[PBE+D3(BJ)] 2H-SnS2 [P-3m1]: low-frequency dielectric constant = 15.4 [observed: static permittivity 6.2 (along c)]
[r²SCAN+rVV10] SnTiPb2O6 [P4/mmm, #123]: calculated electronic band gap = 2.77 eV
[PBEsol] 4H-silicon carbide, (0001)-plane biaxial strain: -2.4%: low-frequency dielectric constant = 10.4 [observed: unstrained SiC (4H, P63mc): static permittivity 10.2]
[Stillinger-Weber (force field)] Hg4S2SeTe [P3m1], -2% biaxial strain in the (11-20) plane: elastic strain energy = 5.454 meV/atom, avg. in-plane stress (+ = tension) = -1.587 GPa